Simulation summary

GGA-PBEsol run on Li8 O6 W1 (R-3), under biaxial strain of +1.5% in the (0001) plane (remark: doubtful) finished: density of states within about 0.4 eV of the Fermi level = 0.455 states/eV per atom
EAM (force field) run on iron (Fe) (Fm-3m) finished: longitudinal speed of sound in a polycrystal = 2.999 km/s, transverse speed of sound in a polycrystal = 1.277 km/s, elastic Debye temperature = 186.5 K; vs measured: Fe (Im-3m): longitudinal speed of sound = 5.957 km/s (293 K, soft iron), transverse speed of sound = 3.24 km/s (298 K, Armco iron); Fe (α, Im-3m): Debye temperature = 460 K (calorimetric, specific heat)
BLYP+D3(BJ) run on Al1 Ga1 O3 (Cm), under biaxial strain of +2% in the (100) plane finished: computed smallest direct gap = 3.273 eV; vs measured: Al1 Ga1 O3 (alloy, R-3c): band gap = 6.45 eV (film, XPS energy-loss onset)
PW91 run on Ir1 O4 Rh1 (Cmmm), under biaxial strain of +2% in the (100) plane finished: density of states within about 0.2 eV of the Fermi level = 0.553 states/eV per atom, energy relative to the unstrained cell = 15.52 meV/atom, mean in-plane stress, positive in tension = 10.98 GPa